Simulation summary

[DFT (r2SCAN)] SrSnP (strontium tin phosphide) (space group No. 129), (100) face, 10.8 Å slab: workfunction = 3.5 eV
[DFT (LDA)] tin selenide, (001) thin film, roughly 12 Å in thickness, outermost Se sites occupied by Te (remark: doubtful): workfunction = 4.1 eV
[DFT-PBE] Pt2SSe2Te (space group Cm), (010) surface, 7.6 Å film: workfunction = 5.0 eV
[r2SCAN+rVV10] (001)-oriented intermetallic NiCu4 surface (space group No. 12), 16.3 Å slab: workfunction = 4.5 eV
[DFT-PBE] (010)-oriented Na4SbVAs4 surface (space group No. 23), 10.5 Å slab: workfunction = 3.7 eV
[DFT-PBEsol] Pt (space group Fm-3m), (001) surface, 7.8 Å film: workfunction = 5.8 eV [observed: Pt (Fm-3m): work function 5.65 eV (photoelectric effect and contact potential difference)]
[DFT-PBE] 2H-BaMnO3 (space group P63/mmc), (11-20) surface, 8.6 Å film (remark: not the ground state): workfunction = 4.5 eV
[DFT (r2SCAN)] (11-20)-oriented WC-type tantalum nitride surface, 4.4 Å slab: workfunction = 4.3 eV [observed: TaN (phase not stated): work function 4.3 eV (film, approximate, gate metal)]
[DFT-PBEsol] bcc Fe (space group Im-3m), (001) surface, 9.8 Å film: workfunction = 4.0 eV [observed: work function 4.67 eV ((001) face)]
[DFT-PBE] (110)-oriented B2 cobalt aluminide surface, 12.0 Å slab: workfunction = 4.9 eV
[DFT (r2SCAN)] NbS2 (space group I41/amd), (001) surface, 11.9 Å film: workfunction = 5.2 eV
[DFT-PBE] indium antimonide, (100) thin film, roughly 12 Å in thickness, outermost Sb sites occupied by As: workfunction = 4.4 eV